GaRu3C (space group Pm-3m, cubic)
functional: DFT-PBE
bulk modulus: 248 GPa

face-centered cubic Au
functional: WC
bulk modulus: 173 GPa
measured: bulk modulus = 172 GPa (298 K, adiabatic, polycrystalline average)

ordered HgS0.8Se0.2 (space group R3m, rhombohedral)
functional: Stillinger-Weber (force field)
bulk modulus: 65 GPa

rock-salt BeTe
functional: DFT-PBEsol
bulk modulus: 74 GPa
measured: BeTe (zinc blende (B3), F-43m): bulk modulus = 66.8 GPa (powder, 300 K)